Within vdW-DF-cx, Sn₃Ce in #221 is found to have a formation energy per atom of -0.6 eV per atom. Experimentally, it has a formation enthalpy of -234.4 kJ/mol (powder, direct calorimetry).
B20 OsSi was studied in BEEF-vdW, where its formation energy per atom equals -0.3 eV per atom. As measured, it has a formation enthalpy of -65.2 kJ/mol, or -0.338 eV/atom (298 K).